Computed values

According to PET-OMat-S+D3(BJ) (machine-learned potential), wurtzite BeO (at a pressure of 4 GPa) has a lattice thermal conductivity at 300 K, averaged over x, y and z of 392.7 W/mK, a κL (⊥ c, 300 K) of 395.2 W/mK, a c-axis lattice thermal conductivity at 300 K of 387.7 W/mK and an isotopically pure lattice thermal conductivity κ_pure at 300 K, averaged over x, y and z of 400.1 W/mK. In the lab, BeO (P63mc) at ambient pressure shows a thermal conductivity of 272 W/(m K) (300 K, 99.5% BeO) and a thermal conductivity of 209 W/(m K) (311 K). In the lab, BeO (bromellite, P63mc) at ambient pressure shows a thermal conductivity of 370 W/(m K) (in the basal plane). At the PET-MAD-S 1.6 (machine-learned potential) level, LuCsTeSe (space group R3m, rhombohedral) shows a min. optical phonon freq. at Γ (imag. as negative) of 52.60 cm^-1. According to PET-OMAD-S (machine-learned potential), ScNaTe2 (space group P-3m1, trigonal) (remark: without LO-TO splitting) has a maximum zone-center phonon frequency (no LO-TO splitting) of 252 cm^-1. At the TASK level, CuNO3 (space group R-3c, rhombohedral) (remark: doubtful) shows an average electron effective mass of 7.14 m_e. At the r²SCAN level, Ag3ScMg2 (space group P4/mmm, tetragonal) shows a volume of 18.7 Å³/atom. According to r²SCAN, AlLiCs2Cl6 (space group P-3m1, trigonal) has a volume of 27.3 Å³/atom. According to HISS, SrMgZn2 (space group R-3m) (on the lattice of SrMgCu2) has a DOS within ~0.2 eV of EF of 0.422 states/eV per atom and a ⟨vF⟩ of 6.456 10⁵ m/s. According to rVV10, W2SeS2Te (space group Cm) (-0.5% uniaxial strain along [001]) has a theoretical minimum direct energy gap of 0.644 eV. At the HSE level, V2PbO6 (space group C2/m, monoclinic) shows a theoretical energy band gap of 3.44 eV. As measured, V2PbO6 (Pnma) has a band gap of 2.6 eV. At the HSE06+D3(BJ) level, VCl2 (space group C2/m, monoclinic) (shear strain of +4.5% between the [010] and [001] directions) shows a theoretical energy band gap of 4.07 eV. At the r²SCAN level, InBP2 (space group R3m, rhombohedral) shows a theoretical energy band gap of 0.24 eV. According to DSH, LaBrClI (space group Pm, monoclinic) (shear strain of +2.25% between the [100] and [010] directions) has a theoretical minimum direct energy gap of 4.761 eV. At the DFT-LDA level, ordered In0.5Al0.25Ga0.25Se (space group P1, triclinic) (under biaxial strain of +1.6% in the (001) plane, other dimensions fixed) shows a theoretical minimum direct energy gap of 0.883 eV. According to PET-OMat-S (machine-learned potential), ZnNiAuLa (space group R3m, rhombohedral) has a min. optical phonon freq. at Γ (imag. as negative) of 88.13 cm^-1. At the GGA-PBEsol level, Cd3BeSe4 (space group I-42m, tetragonal) shows a theoretical energy band gap of 1.05 eV. At the r²SCAN level, Y2Se3 (space group C2/c, monoclinic) shows a static dielectric constant κ of 16.5. According to r²SCAN, AgMgTe2 (space group Amm2, orthorhombic) has a theoretical energy band gap of 0.00 eV. At the r²SCAN+SOC level, Ga2Al2AsSb3 (space group P3m1) shows a ΔHf of -0.26 eV per atom. At the vdW-DF2 level, ordered TiSi0.5Ge0.5 (space group P2/m, monoclinic) shows a ΔHf of -0.24 eV per atom. According to SevenNet-l3i5 (machine-learned potential), Nb3WO8 (space group Pm-3m) (+2.4% uniaxial strain along [111], other dimensions held) has a min. optical phonon freq. at Γ (imag. as negative) of -217.1 cm^-1. According to r²SCAN, WVPd4 (space group P4/mmm) has a theoretical energy band gap of 0.00 eV. According to GGA-PBEsol, Mg2Zn2S3Se (space group R3m) (remark: doubtful) has a c-axis lattice thermal conductivity at 300 K of 5.979 W/mK. At the HSE level, Mg3CdSe4 (space group P-4m2) shows a theoretical minimum direct energy gap of 2.898 eV. At the SevenNet-0 (machine-learned potential) level, Ta2CrRu (space group P4/mmm) shows a ΔHf of -0.32 eV per atom. According to GGA-PBEsol, Al4HgAs4Se (space group R3m, rhombohedral) has an average electron effective mass of 0.09 m_e. At the HSE level, Nb2O5 (space group C2/m, monoclinic) shows a theoretical energy band gap of 4.00 eV. Measurements on Nb2O5 (phase not stated) find a band gap of 3.4 eV (n-type). According to r²SCAN+D3(BJ), As4Se3 (space group R-3m, rhombohedral) (at a pressure of 3 GPa) has a volume of 21.3 Å³/atom. At the optPBE-vdW level, Ni2RuY3 (space group P4/mmm, tetragonal) shows a volume of 19.6 Å³/atom. At the r²SCAN level, ZrCo3Al2 (space group P4/mmm) shows a ΔHf of -0.37 eV per atom. At the SevenNet-l3i5 (machine-learned potential) level, Mn4CP (space group I422) (on the lattice of Mn4BC) shows a min. optical phonon freq. at Γ (imag. as negative) of -157.3 cm^-1. According to PET-OMat-S (machine-learned potential), AlCuPt (space group Imm2, orthorhombic) (remark: without LO-TO splitting) has a maximum zone-center phonon frequency (no LO-TO splitting) of 273 cm^-1. According to PET-OMat-S (machine-learned potential), ordered PbGe3.5Si1.5 (space group P3m1, trigonal) has a bulk modulus B0 of 51 GPa.